With r²SCAN+rVV10, we obtain for monoclinic Eu2GeSe4 (space group No. 4) an average volume per atom of 27.2 Å³ per atom. Experiment gives it a volume of 28.02 Å³/atom (diffraction).
Calculations on trigonal NiMn6Cl14 (space group No. 147) with r²SCAN+U+rVV10 yield a formation enthalpy of -1.53 eV atom⁻¹.